{"formula": "cubic Ge2 S6 Sc1 Ta1", "sg": "Fm-3m, no. 225", "xc": "PET-OMat-S (machine-learned potential)", "softest optical mode frequency at q = 0 (negative if unstable) [cm⁻¹]": -196.7}
{"formula": "orthorhombic Hf1 Si8 Ti1 Zr2", "sg": "Amm2, no. 38", "xc": "PET-OMAD-S (machine-learned potential)", "volume per atom [Å³/atom]": 16}
{"formula": "rhombohedral Cd1 Cu2 O4", "sg": "R3m, no. 160", "xc": "DFT-PBEsol", "DOS within ~0.4 eV of E_F [states/eV per atom]": 0.678}
{"formula": "cubic Mg3 O4 Zn1", "sg": "Pm-3m, no. 221", "xc": "MACE-MPA-0 (machine-learned potential)", "K_0 [GPa]": 156}
{"formula": "orthorhombic Ba1 O6 Sr1 Zr2", "sg": "Cmcm, no. 63", "xc": "DFT-PBE", "volume per atom [Å³/atom]": 15}
{"formula": "trigonal C3 Hf3 Sn1 Zr1", "sg": "P3m1, no. 156", "case": "at 6 GPa", "xc": "AM05", "DOS within ~0.2 eV of E_F [states/eV per atom]": 0.473}
{"formula": "hexagonal Al1 P1", "sg": "P6_3mc, no. 186", "case": "in the AlAs lattice", "xc": "RPBE+D3", "polycrystalline shear modulus in the Voigt-Reuss-Hill approximation [GPa]": 44.07, "VRH-averaged elastic modulus E [GPa]": 102.0, "C11 [GPa]": 113.2, "C12 [GPa]": 23.03, "C13 [GPa]": 11.53}
{"formula": "ScTaV4", "sg": "F-43m", "xc": "rSCAN", "remark": "doubtful: it includes the strain energy of another functional's geometry", "E_form [eV/atom]": 0.1}
{"formula": "rhombohedral In5 Zn1", "sg": "R32, no. 155", "case": "biaxially strained by +1% in the (0001) plane", "xc": "DFT-PBE", "DOS within ~0.2 eV of E_F [states/eV per atom]": 0.462}
{"formula": "rhombohedral Al1 O6 Sc3", "sg": "R3, no. 146", "xc": "DFT-PBE", "E_form [eV/atom]": -3.4}
{"formula": "LuAlSe3", "sg": "C2/m", "xc": "DFT-PBE", "hole eff. mass (directional harmonic avg.) [m0]": 0.367}
{"formula": "zinc-blende CdO", "case": "biaxially strained by +0.75% in the (001) plane", "measured": "unstrained CdO (Fm-3m): volume = 12.94 Å³/atom (diffraction)", "xc": "DFT (LDA)", "volume per atom [Å³/atom]": 16}
{"formula": "Li3TaO4", "sg": "Pmn21", "case": "-0.5% uniaxial strain along [001]", "measured": "unstrained Li3TaO4 (C2/c): volume = 9.39 Å³/atom (diffraction)", "xc": "PET-OMat-S (machine-learned potential)", "volume per atom [Å³/atom]": 12}
{"formula": "rhombohedral B1 In1 N2", "sg": "R3m, no. 160", "xc": "DFT-PBEsol", "CBM effective mass [m0]": 0.17}
{"formula": "tetragonal Nb1 O5 W1", "sg": "I4mm, no. 107", "case": "at 6 GPa", "xc": "DFT-PBE", "DOS within ~0.2 eV of E_F [states/eV per atom]": 0.269}
{"formula": "CuPt-ordered GaAlAs2", "sg": "R3m, no. 160", "case": "-4.5% [0001] uniaxial strain", "xc": "MACE-MPA-0 (machine-learned potential)", "remark": "without LO-TO splitting", "highest-frequency Γ mode without LO–TO splitting [cm⁻¹]": 346}
{"formula": "tetragonal O1 Zn1", "sg": "P4/mmm, no. 123", "case": "biaxially strained by +2.4% in the (001) plane", "xc": "DFT (LDA)", "E(ε) − E(0) [meV/atom]": 24.76}
{"formula": "rhombohedral Ga3 O7 P1", "sg": "R3m, no. 160", "case": "biaxially strained by +3% in the (0001) plane", "xc": "DFT-PBE", "hole eff. mass (directional harmonic avg.) [m0]": 3.040}
{"formula": "Al2AsPO8", "sg": "I-4", "xc": "DFT-PBEsol", "volume per atom [Å³/atom]": 16}
{"formula": "DyCo6In6", "sg": "P6/mmm", "xc": "DFT-PBE", "E_form [eV/atom]": 0.0}
{"formula": "Nb3SnSe2S6", "case": "sheet, +6% biaxial strain in its plane", "xc": "DFT-PBEsol", "nearest-neighbor distance averaged over all atoms [Å]": 2.526, "height difference Δz between the highest and lowest atoms [Å]": 3.137, "shortest bond length from Nb to its first coordination sphere [Å]": 2.473, "longest Nb bond length in the first coordination shell [Å]": 2.680}
{"formula": "monoclinic As4 Cd1 Mg4 Zn1", "sg": "Pm, no. 6", "case": "biaxially strained by -1.5% in the (100) plane", "xc": "DFT-PBEsol", "unit-cell parameter a [Å]": 6.626, "unit-cell edge length b [Å]": 4.246, "unit-cell edge length c [Å]": 7.185, "ρ [g/cc]": 4.721, "nearest-neighbor distance averaged over all atoms [Å]": 2.617, "shortest bond length from Cd to its first coordination sphere [Å]": 2.663}
{"formula": "hexagonal Co1 Ga3 Tb8", "sg": "P6_3mc, no. 186", "xc": "DFT-PBE", "E_form [eV/atom]": -0.4}
{"formula": "monoclinic Co1 Ni3 Si8", "sg": "C2/m, no. 12", "case": "+1% [010] uniaxial strain", "xc": "DFT-r2SCAN", "calculated bandgap [eV]": 0.0}
{"formula": "hexagonal Hg1 Zn1", "sg": "P-6m2, no. 187", "xc": "PET-OMAD-S (machine-learned potential)", "remark": "without LO-TO splitting", "highest-frequency Γ mode without LO–TO splitting [cm⁻¹]": 165}
{"formula": "tetragonal Cd1 P2 Pb1", "sg": "P-4m2, no. 115", "case": "at 2 GPa", "xc": "MACE-MPA-0 (machine-learned potential)", "volume per atom [Å³/atom]": 27}
{"formula": "Ti2Fe4SnC", "sg": "P4/mmm", "xc": "LDA (VWN)", "calculated bandgap [eV]": 0.0}
{"formula": "orthorhombic Gd1 Ni1", "sg": "Cmcm, no. 63", "case": "-3.6% [001] uniaxial strain", "measured": "Gd1 Ni1 (Cmcm): a = 3.778, b = 10.334, c = 4.238 Å (295 K, on the paper's own axes); unstrained Gd1 Ni1 (CrB type, Cmcm): density = 8705 kg/m³ (polycrystal)", "xc": "DFT-PBE", "unit-cell parameter a [Å]": 3.828, "unit-cell edge length b [Å]": 10.58, "unit-cell edge length c [Å]": 4.069, "ρ [g/cc]": 8.701, "nearest-neighbor distance averaged over all atoms [Å]": 2.711, "shortest bond length from Gd to its first coordination sphere [Å]": 2.883}
{"formula": "cubic C1 Pd4", "sg": "Pm-3m, no. 221", "xc": "DFT-PBE", "remark": "without LO-TO splitting", "highest-frequency Γ mode without LO–TO splitting [cm⁻¹]": 250}
{"formula": "tetragonal K1 Lu1 O6 Sn2", "sg": "P4/mmm, no. 123", "xc": "DFT-PBEsol", "E_form [eV/atom]": -2.1}
{"formula": "orthorhombic Hf1 O4 Sn1", "sg": "Cmmm, no. 65", "xc": "DFT-HSE06", "calculated smallest valence-to-conduction band gap at the same k-point [eV]": 4.048}
{"formula": "ZrO2", "sg": "P42/nmc", "case": "-3.6% biaxial strain in the (001) plane", "measured": "unstrained ZrO2 (P42/nmc): volume = 11.16 Å³/atom (diffraction)", "xc": "CHGNet 0.3.0 (machine-learned potential)", "volume per atom [Å³/atom]": 11}